Calculated properties

Task: estimate the DFT-PBEsol result for tetragonal TiSiN (I41md).
Answer: lowest q = 0 optical phonon frequency ν_opt (minus sign if imaginary) -135.9 cm^-1

Task: estimate the GW (G0W0 from PBE) result for MgZnSe2 (P3m1).
Answer: theoretical lowest direct bandgap 2.823 eV

Q: What does DFT-r2SCAN give for hexagonal Hf3Be (P63/mmc) (remark: doubtful: it includes the strain energy of another functional's geometry)?
A: The mixing energy relative to Be and Hf in the P63/mmc structure is 139.8 meV/atom.

Q: What does DFT (LDA) give for rhombohedral lanthanum oxyfluoride?
A: The average electron effective mass is 1.65 mₑ.

Q: What does DFT-PBEsol give for trigonal VNbCN (P3m1)?
A: The lowest q = 0 optical phonon frequency ν_opt (minus sign if imaginary) is 198.2 cm^-1, the ρ_ph(300 K) in the ab plane is 21.60 μΩ cm, the phonon resistivity ρ_ph parallel to c at T = 300 K is 24.14 μΩ cm, the e-ph coupling constant is 0.489 and the electron mean free path (EMFP) at 300 K is 4.913 nm.

Task: estimate the DFT-PBEsol result for AlB2-type scandium diboride.
Answer: density of states within about 0.2 eV of the Fermi energy 0.307 states/eV per atom, average band velocity magnitude at E_F 6.080 10⁵ m/s, modulus of rigidity (Hill average) 202.3 GPa, Young's modulus E in the Hill approximation 454.3 GPa, C11 512.4 GPa and C12 50.41 GPa
In experiments on ScB2 (P6/mmm), the Young's modulus is 480 GPa (experiment quoted from Levchenko et al.).

Task: estimate the PET-OMat-S (machine-learned potential) result for trigonal GaAlBAs3 (P3m1).
Answer: modulus of rigidity (Hill average) 45.58 GPa, Young's modulus E in the Hill approximation 113.8 GPa, C11 132.8 GPa, C12 42.14 GPa, C13 39.42 GPa and C33 175.2 GPa

Task: estimate the DFT-PBEsol result for half-Heusler MgAuSn.
Answer: volume 22 A^3/atom
As measured, it has a volume of 21.95 Å³/atom (diffraction).

Task: estimate the DFT-PBEsol result for hexagonal lanthanum oxysulfide (ε_biax = +4.5% in the (0001) plane, all other strains zero).
Answer: average nearest-neighbor distance 2.500 Å, minimum first-shell coordination distance d_min of La 2.347 Å and maximum first-shell bond length around lanthanum 2.503 Å

Task: estimate the PBE+D3 result for rock salt barium sulfide ((001) plane strained biaxially by -0.5%).
Answer: volume 33 A^3/atom
As measured, unstrained BaS (Fm-3m) has a volume of 32.58 Å³/atom (diffraction).

Task: estimate the DFT-PBEsol result for wurtzite gallium nitride ((0001) plane strained biaxially by -1%).
Answer: unit-cell parameter a 3.151 Å, cell length c 5.212 Å, D_calc 6.205 g cm⁻³, average nearest-neighbor distance 1.934 Å, minimum first-shell coordination distance d_min of Ga 1.934 Å and maximum first-shell bond length around gallium 1.949 Å
Experimentally, unstrained GaN (P63mc) has a = 3.189, c = 5.185 Å (300 K) and a density of 6.1 g/cm³ (298 K).

Task: estimate the PET-OMAD-S (machine-learned potential) result for tetragonal sodium zinc antimonide (NaZnSb) (P4/nmm) ((001) plane strained biaxially by -2%).
Answer: ΔE vs. the undeformed cell 4.740 meV/atom and mean biaxial stress (tension positive) -1.683 GPa

Task: estimate the DFT-PBEsol result for tetragonal TiW2 (I4/mmm).
Answer: density of states within about 0.2 eV of the Fermi energy 0.918 states/eV per atom, average band velocity magnitude at E_F 4.505 10⁵ m/s, modulus of rigidity (Hill average) 64.79 GPa, Young's modulus E in the Hill approximation 177.6 GPa, C11 359.2 GPa and C12 164.3 GPa

Q: What does PBEsol on HSE06 bands with spin–orbit coupling give for zinc blende gallium phosphide (F-43m) ((001) plane strained biaxially by -1.5%)?
A: The electron mobility (directional average, 300 K) is 367.9 cm²/Vs, the mean electron mobility in the plane of strain at 300 K is 300.5 cm²/Vs, the electron mobility μ_e normal to the strain plane at 300 K is 502.8 cm²/Vs, the directionally averaged hole mobility at 300 K is 381.7 cm²/Vs, the ⟨μ_h⟩ in the strained plane (300 K) is 394.4 cm²/Vs and the hole mobility perpendicular to the strained plane at 300 K is 356.2 cm²/Vs.
As measured, unstrained GaP (F-43m) has an electron mobility of 160 cm²/(V s) (low-field) and a hole mobility of 150 cm²/(V s) (298 K).

Q: What does HSE06@PBE give for sphalerite (zinc sulfide) ((001) plane strained biaxially by +1.6%)?
A: The theoretical E_gap is 3.3 eV.
Measurements on unstrained ZnS (sphalerite, F-43m) find a band gap of 3.6 eV.

Task: estimate the optB88-vdW result for rock salt titanium nitride (ε_[111] = +1.6%, uniaxial).
Answer: ρ_0λ within the basal plane 6.016 10⁻¹⁶ Ω m², (ρλ)_c 6.363 10⁻¹⁶ Ω m², ΔE vs. the undeformed cell 2.867 meV/atom and axial stress under uniaxial loading (tensile positive) 6.373 GPa

Q: What does DFT-PBEsol give for bcc niobium?
A: The unit-cell parameter a is 3.272 Å, the D_calc is 8.807 g cm⁻³, the average nearest-neighbor distance is 2.834 Å, the minimum first-shell coordination distance d_min of Nb is 2.834 Å and the maximum first-shell bond length around niobium is 2.834 Å.
In experiments on it, a = 3.294 Å and the density is 8.57 g/cm³ (cubic, 298 K).

Task: estimate the DFT-r2SCAN result for hexagonal IrCu (P-6m2).
Answer: enthalpy of formation 0.1 eV per atom

Task: estimate the DFT-r2SCAN result for body-centered cubic lithium (at 1 gigapascals).
Answer: density of states within about 0.2 eV of the Fermi energy 0.429 states/eV per atom, average band velocity magnitude at E_F 9.267 10⁵ m/s, Drude plasma energy ħω_p averaged over directions 7.119 eV and direction-averaged ρλ 9.239 10⁻¹⁶ Ω m²
Experiment gives Li (Im-3m) at ambient pressure a plasma energy of 6.4 eV (Drude fit to optical data).

Task: estimate the DFT-PBEsol result for body-centered tetragonal indium (ε_[100] = +1%, uniaxial).
Answer: D_calc 7.451 g cm⁻³, average nearest-neighbor distance 3.276 Å and mean strain normal to the load axis -0.511 %
As measured, unstrained In (distorted ccp, I4/mmm) has a density of 7.31 g/cm³.

Q: What does DFT-PBEsol give for antifluorite potassium telluride (ε_[001] = +2%, uniaxial)?
A: The theoretical lowest direct bandgap is 2.221 eV.

Q: What does SevenNet-l3i5 (machine-learned potential) give for TaNbN (P3m1)?
A: The enthalpy of formation is -0.8 eV per atom.

Q: What does DFT-PBEsol give for fcc Ir (Fm-3m) (+1.5% biaxial strain in the (001) plane)?
A: The resistivity ρ at 300 K is 5 μΩ cm.
Experimentally, unstrained Ir (Fm-3m) has a resistivity of 5.1 μΩ cm (295 K, residual resistivity subtracted).

Task: estimate the PBE+D3(BJ) result for L12 NaPb3.
Answer: lowest q = 0 optical phonon frequency ν_opt (minus sign if imaginary) 52.09 cm^-1

Task: estimate the DFT-r2SCAN result for NaCl-type lanthanum monosulfide.
Answer: e-ph coupling constant 0.416 and electron mean free path (EMFP) at 300 K 6.571 nm

Q: What does DFT-PBEsol give for CaMg2Bi2 (P-3m1) (at 2 GPa)?
A: The hole effective mass (harmonic mean over directions) is 0.117 mₑ, the modulus of rigidity (Hill average) is 26.19 GPa, the Young's modulus E in the Hill approximation is 66.10 GPa, the C11 is 82.89 GPa and the C12 is 33.44 GPa.
Measurements on CaMg2Bi2 (P-3m1) at ambient pressure find a hole mass of 0.46 m_e (single crystal, density-of-states mass from room-temperature Seebeck and Hall data).

Q: What does DFT-PBEsol give for rhombohedral ordered CuIn0.5Ga0.5O2 (R-3m)?
A: The lowest q = 0 optical phonon frequency ν_opt (minus sign if imaginary) is 41.26 cm^-1.

Task: estimate the PET-OMat-S (machine-learned potential) result for tetragonal calcium thioaluminate (CaAl2S4) (I-4) (remark: doubtful: it relaxed to a cell whose proportions differ from the given one's by over 8%; without LO-TO splitting).
Answer: maximum zone-center phonon frequency (no LO-TO splitting) 451 cm^-1

Task: estimate the DFT-PBEsol result for tetragonal AgAu2 (I4/mcm).
Answer: D_calc 15.52 g cm⁻³, average nearest-neighbor distance 2.689 Å, unit-cell parameter a 6.361 Å, cell length c 5.307 Å and average of the 15 shortest interatomic distances from the Au site 3.129 Å

Task: estimate the PET-OMAD-S (machine-learned potential) result for hexagonal MgTi3B8 (P6/mmm).
Answer: volume 9 A^3/atom

Task: estimate the SevenNet-0 (machine-learned potential) result for trigonal ordered ZnS0.5Se0.5 (P3m1) ((0001) plane strained biaxially by +0.8%).
Answer: ΔE vs. the undeformed cell 1.031 meV/atom and mean biaxial stress (tension positive) 0.932 GPa

Task: estimate the GW (G0W0 from PBE) result for rock-salt SrS (Fm-3m) (+4.5% biaxial strain in the (111) plane, other dimensions held).
Answer: theoretical E_gap 4.1 eV
Measurements on unstrained SrS (Fm-3m) find a band gap of 4.1 eV.